Calculated properties

[GGA-PBEsol] Heusler HfNi2Al (Fm-3m): electronic DOS in a window of about ±0.2 eV centered on the Fermi energy = 0.711 states/eV per atom, mean magnitude of the group velocity on the Fermi surface = 3.928 10⁵ m/s, arithmetic mean of the Voigt and Reuss shear moduli = 52.82 GPa, E_Hill = 144.0 GPa, elastic stiffness constant C11 = 237.8 GPa, elastic stiffness constant C12 = 143.3 GPa
[LDA (VWN)] β1-NiZn (P4/mmm): electronic DOS in a window of about ±0.2 eV centered on the Fermi energy = 0.292 states/eV per atom, mean magnitude of the group velocity on the Fermi surface = 7.623 10⁵ m/s
[GGA-PBEsol] rock-salt potassium bromide (Fm-3m): calculated VBM–CBM gap = 4.33 eV [observed: band gap 7.4 eV]
[r²SCAN] ordered Sn0.25Si0.75 (P-4m2): a-axis length = 4.033 Å, unit-cell parameter c = 5.751 Å, volumetric mass density = 3.603 g/cm3, mean NN distance = 2.438 Å, minimum first-shell coordination distance d_min of Si = 2.397 Å, longest Si–X distance (X = first-shell neighbor) = 2.561 Å
[HSE] zinc-blende indium monophosphide, +3% uniaxial strain along [001]: calculated direct gap Eg,dir = 1.357 eV [observed: unstrained InP (cubic (-43m), F-43m): band gap 1.35 eV]
[PET-MAD-S 1.6 (machine-learned potential)] BAl2P3 (I-4m2): direction-averaged lattice contribution to the thermal conductivity at 300 K = 59.93 W/(m·K), lattice thermal conductivity κ⊥ (normal to c) at 300 K = 65.77 W/(m·K), isotopically pure lattice thermal conductivity κ_pure at 300 K, averaged over x, y and z = 60.54 W/(m·K)
[GGA-PBEsol] AlBP2 (R3m) (remark: without LO-TO splitting): highest Γ-point phonon frequency = 707 cm^-1
[r²SCAN] Hf2CO (P-3m1): ΔHf = -1.87 eV per atom
[GGA-PBEsol] TiW2CN2 (P-6m2): intrinsic resistivity at 300 K = 22.3 μΩ-cm
[GGA-PBEsol] rhombohedral barium metatitanate (R3m): minimum optical phonon frequency ω_min at the Γ point (imaginary modes negative) = 163.5 cm^-1
[LDA] CsCl-type MgAg: average volume per atom = 17.0 Å3/atom [observed: volume 16.85 Å³/atom (diffraction)]
[GGA-PBEsol] B2 PdCu (Pm-3m), +2.4% biaxial strain in the (001) plane (remark: doubtful): electronic DOS in a window of about ±0.2 eV centered on the Fermi energy = 0.739 states/eV per atom
[GGA-PBEsol] SrZn2As2 (P-3m1): minimum optical phonon frequency ω_min at the Γ point (imaginary modes negative) = 57.22 cm^-1, direction-averaged lattice contribution to the thermal conductivity at 300 K = 5.093 W/(m·K), lattice thermal conductivity κ⊥ (normal to c) at 300 K = 6.057 W/(m·K), c-axis phonon thermal conductivity κph at T = 300 K = 3.165 W/(m·K), isotopically pure lattice thermal conductivity κ_pure at 300 K, averaged over x, y and z = 5.138 W/(m·K)
[HSEsol] cadmoselite (cadmium(II) selenide): calculated direct gap Eg,dir = 1.417 eV [observed: band gap 1.75 eV (n-type)]
[GGA-PBE] Ti2RuAl5 (P4/mmm), on the lattice of W2RuAl5: calculated VBM–CBM gap = 0.00 eV
[r²SCAN] V (Im-3m), +0.75% biaxial strain in the (110) plane (remark: doubtful): intrinsic resistivity at 300 K = 30.6 μΩ-cm [observed: unstrained V (Im-3m): resistivity 20 μΩ cm (293 K)]
[GGA-PBEsol] ordered PtTe0.5S0.5 (Fmmm): calculated VBM–CBM gap = 0.00 eV
[LDA] graphite (carbon) (P6_3/mmc), at 8 GPa: average volume per atom = 7.6 Å3/atom [observed: C (P63/mmc) at ambient pressure: volume 8.82 Å³/atom (diffraction)]
[r²SCAN] SnH2 (I4/mmm): electronic DOS in a window of about ±0.2 eV centered on the Fermi energy = 0.214 states/eV per atom, mean magnitude of the group velocity on the Fermi surface = 10.76 10⁵ m/s
[GGA-PBE] Na2LiCo3O6 (C2/m) (remark: doubtful): effective mass of electrons = 1.26 m₀
[GGA-PBEsol] AlB2-type ScB2 (P6/mmm): phonon resistivity ρph perpendicular to c at T = 300 K = 7.455 μΩ-cm, ρph(300 K) along c = 8.711 μΩ-cm, EPC constant λ = 0.303, conduction-electron mean free path at 300 K = 13.82 nm [observed: resistivity 55 μΩ cm, resistivity 15 μΩ cm (295 K)]
[GGA-PBEsol] chalcopyrite-type NaPN2: elastic stiffness constant C33 = 161.7 GPa, elastic stiffness constant C44 = 116.0 GPa, VRH Poisson's ratio = 0.237, vL (polycrystal) = 8.885 km s⁻¹, transverse acoustic velocity vT in polycrystalline form = 5.213 km s⁻¹, Debye temperature from elastic constants = 777.2 K
[optB88-vdW] B11 ZrAg, at 9 GPa: electronic DOS in a window of about ±0.2 eV centered on the Fermi energy = 0.533 states/eV per atom, mean magnitude of the group velocity on the Fermi surface = 5.267 10⁵ m/s
[GGA-PBEsol] LiBO2 (I-42d), +1.5% biaxial strain in the (001) plane: elastic stiffness constant C33 = 212.4 GPa, elastic stiffness constant C44 = 159.1 GPa, E_strain = 2.146 meV/atom, avg. in-plane stress (+ = tension) = 3.283 GPa, VRH Poisson's ratio = 0.206, vL (polycrystal) = 10.33 km s⁻¹
[GGA-PBEsol] cubic barium difluoride: average volume per atom = 19.2 Å3/atom [observed: volume 19.86 Å³/atom (diffraction)]
[GGA-PBEsol] BaCu2S2 (I4/mmm), +1% biaxial strain in the (001) plane: average volume per atom = 18.5 Å3/atom [observed: unstrained BaCu2S2 (Pnma): volume 19.67 Å³/atom (diffraction)]
[revTPSS] GaAl2BN4 (I-42m), +1.6% biaxial strain in the (100) plane, other dimensions held: harmonic average of the effective mass of holes over crystal directions = 0.549 m₀, E_strain = 7.149 meV/atom, avg. in-plane stress (+ = tension) = 7.742 GPa
[GGA-PBEsol] NaLi2Rh3O6 (C2/m) (remark: doubtful): harmonic average of the effective mass of holes over crystal directions = 3.956 m₀
[PET-OMat-S (machine-learned potential)] ordered GaP0.5As0.5 (R-3m), on the lattice of Al2PAs: elastic stiffness constant C44 = 55.01 GPa, VRH Poisson's ratio = 0.359, vL (polycrystal) = 4.940 km s⁻¹, transverse acoustic velocity vT in polycrystalline form = 2.314 km s⁻¹, Debye temperature from elastic constants = 299.0 K
[PW91] antifluorite Li2Se (Fm-3m): effective mass of electrons = 0.30 m₀
[GGA-PBE] hcp metallic silver (P6_3/mmc): electronic DOS in a window of about ±0.2 eV centered on the Fermi energy = 0.277 states/eV per atom
[GGA-PBE] InB3N4 (P-43m): minimum optical phonon frequency ω_min at the Γ point (imaginary modes negative) = 268.6 cm^-1, mean electronic dielectric constant ε∞ = 5.636, isotropically averaged refractive index n(λ → ∞) = 2.374, birefringence (ne − no) = 0.000